DFT results

crystal; space group; system; theory; computed energy band gap [eV]; experimental value
Cd4ZnTe5; Cm; -1% biaxial strain in the (001) plane; DFT-PBEsol; 0.74; unstrained Cd4ZnTe5 (alloy, F-43m): band gap = 1.57 eV (300 K, optical transmission cut-on)